Computed values

According to HSE06, corrected for spin-orbit coupling, double perovskite TaYbBa2O6 has a calculated energy gap of 4.68 eV.
In experiments on NbO2 (I41/a), the band gap is 0.88 eV. According to HSE, α-niobium(IV) oxide (I41/a) has a calculated energy gap of 1.54 eV.
In the lab, NiDySb (F-43m) shows a band gap of 0.13 eV (quoted experiment). At the HSE level, cubic NiDySb (F-43m) (remark: 4f levels left out) shows a calculated energy gap of 0.45 eV.
When AgInTe2 (I-42d) is measured, the band gap is 0.93 eV. At the LAK level, chalcopyrite silver indium ditelluride shows a calculated energy gap of 0.61 eV.
According to HSEsol, hambergite (Be2BO4H) has a calculated energy gap of 7.72 eV.
Measurements on Cs3Sb2Cl9 (P321) find an optical gap of 2.86 eV (single crystal, 295 K, UV-vis absorption edge). According to HISS, alpha-caesium antimony chloride (P321) (on the r2SCAN+rVV10 structure) has a calculated energy gap of 3.17 eV.
In experiments on TiCu3LiS4 (P-43m), the band gap is 2.23 eV (powder, diffuse reflectance). At the HISS level, cubic TiCu3LiS4 (P-43m) (on the r2SCAN structure) shows a calculated energy gap of 2.91 eV.
Measurements on Ba3V2O8 (R-3m) find a band gap of 3.57 eV (powder, UV-vis diffuse reflectance). According to LC-ωPBE, Ba3V2O8 (R-3m) (on the r2SCAN structure) has a calculated energy gap of 10.95 eV.